Computed values

| Formula | Symmetry | System | Theory | Remark | Result | experimental value |
|---|---|---|---|---|---|---|
| AgCuBi | I4/mmm | +2.4% uniaxial strain along [100], other dimensions held | HSE06 hybrid DFT | - | theoretical bandgap energy 0.00 eV | - |
| Hf$_{2}$Mn$_{3}$Ir | R$\bar{3}$m, no. 166 | all spins aligned parallel | MS-B86bl | - | density of states N(E) averaged over approximately E$_{F}$ ± 0.2 eV 0.836 states/eV per atom; spin polarization near the Fermi level 16.13 %; maximum spin magnetic moment on a single atom 1.838 μB | - |
| Sr$_{2}$CuSeO$_{6}$ | I4/m, no. 87 | - | DFT-LDA | doubtful: the run may have ended in a false, metastable or unconverged electronic or spin state | total magnetic moment per atom 0.00 μ_B/atom | - |
| Ba$_{2}$RuZnN | P4/mmm, no. 123 | - | GAM | - | theoretical bandgap energy 0.00 eV | - |
| MnFe$_{4}$Co$_{2}$Pd | I4/mmm, no. 139 | - | HSE06 hybrid DFT | - | total magnetic moment per atom 2.47 μ_B/atom | - |
| VCr$_{7}$ | I4/mmm, no. 139 | - | DFT-LDA | doubtful: it includes the strain energy of another functional's geometry | formation energy per atom -0.02 eV per atom | - |
| Cr$_{2}$ZrTiN$_{4}$ | C2/m, no. 12 | 120° spin spiral | DFT-LDA | - | total magnetic moment per atom 0.00 μ_B/atom | - |
| NiGe$_{2}$ | C2/m, no. 12 | - | PET-OMat-S (machine-learned potential) | - | polycrystalline shear modulus in the Voigt-Reuss-Hill approximation 42.85 GPa; Hill-averaged Young's modulus 112.9 GPa; Poisson's ratio (Hill) 0.318; v$_{L}$ (polycrystal) 4.696 km s⁻¹; isotropic aggregate V$_{S}$ 2.427 km s⁻¹; Debye temperature (elastic) 324.3 K | - |
| PtPd$_{3}$Fe$_{4}$ | I4/mmm, no. 139 | - | DFT (PBEsol) | - | mass per unit volume 11.58 g/cc; average nearest-neighbour interatomic distance 2.643 Å; unit cell dimension a 3.777 Å; c-axis length 14.83 Å; average Fe-site bond length (12 nearest neighbors) 2.655 Å | - |
| SrCaMg$_{4}$Al$_{4}$N$_{8}$ | P1, no. 1 | +2.25% (001) biaxial strain, out-of-plane dimension fixed | r²SCANh | - | theoretical minimum direct energy gap 3.507 eV | - |
| MnRuRhGa | R3m, no. 160 | - | DFT-LDA | - | total magnetic moment per atom 0.00 μ_B/atom | - |
| Ni$_{3}$PdInBi | P$\bar{6}$m2, no. 187 | - | DFT (PBEsol) | without LO-TO splitting | ω$_{max}$(Γ) 213 cm-1 | - |
| B6NP5 | Pmm2 | +1.5% biaxial strain in the (001) plane | GFN1-xTB (tight binding) | - | hole eff. mass (directional harmonic avg.) 0.285 m₀; ΔE vs. the undeformed cell 5.595 meV per atom; average in-plane normal stress (+ tensile, − compressive) 5.379 GPa | - |
| ScInAl$_{2}$O$_{6}$ | P$\bar{3}$m1, no. 164 | - | r2SCAN meta-GGA | - | atomic volume 10.6 Å3/atom | - |
| CsPbInCl$_{6}$ | P312, no. 149 | - | MACE-MPA-0 (machine-learned potential) | without LO-TO splitting | ω$_{max}$(Γ) 252 cm-1 | - |
| AgC2N3 | Cmcm | +2% uniaxial strain along [001] | r2SCAN meta-GGA | - | atomic volume 14.4 Å3/atom | unstrained AgC2N3 (Pnma): volume 14.53 Å³/atom (diffraction) |
| Mo$_{7}$Co | R$\bar{3}$m, no. 166 | - | SevenNet-0 (machine-learned potential) | not the ground state; without LO-TO splitting | ω$_{max}$(Γ) 194 cm-1 | - |
| InWN$_{3}$ | Pmc2$_{1}$, no. 26 | biaxially strained by +2% in the (001) plane | DFT (PBEsol) | doubtful | unit cell dimension a 3.641 Å | - |
| PtFeCo6 | Cmmm | - | PET-OMat-S (machine-learned potential) | - | formation energy per atom -0.01 eV per atom | - |
| Ag$_{2}$CuAsSe$_{4}$ | Fmm2, no. 42 | - | r2SCAN meta-GGA | doubtful: it includes the strain energy of another functional's geometry | energy difference ΔE with respect to the I$\bar{4}$ ordered configuration 32.20 meV per atom | - |
| Hf$_{6}$InBi | Pm$\bar{3}$, no. 200 | - | DFT (PBEsol) | - | min. optical phonon freq. at Γ (imag. as negative) 60.19 cm-1 | - |
| Rh3Ni | R-3m | on the lattice of Co3Ni | DFT (PBEsol) | - | density of states N(E) averaged over approximately E$_{F}$ ± 0.2 eV 1.226 states/eV per atom; Fermi-surface average of v$_{F}$ 4.370 10⁵ m/s; spin polarization near the Fermi level -3.63 %; maximum spin magnetic moment on a single atom 0.138 μB | - |
| AgAlGeS$_{4}$ | P1, no. 1 | - | mBJ | - | onset of the high-absorption region (α ≥ 10/μm) 3.010 eV; reflectance (589 nm) 18.64 %; refractive index n (λ = 589 nm) 2.512; extinction coefficient at 589 nm 0.129; refractive index n (λ = 193 nm) 2.593; extinction coefficient at 193 nm 1.197 | - |
| MnCo2Zn | Fm-3m | - | DFT (PBEsol) | - | density of states N(E) averaged over approximately E$_{F}$ ± 0.2 eV 0.986 states/eV per atom; Fermi-surface average of v$_{F}$ 1.644 10⁵ m/s; spin polarization near the Fermi level 66.84 %; polycrystalline shear modulus in the Voigt-Reuss-Hill approximation 72.74 GPa; Hill-averaged Young's modulus 196.1 GPa; single-crystal elastic constant C11 240.1 GPa | - |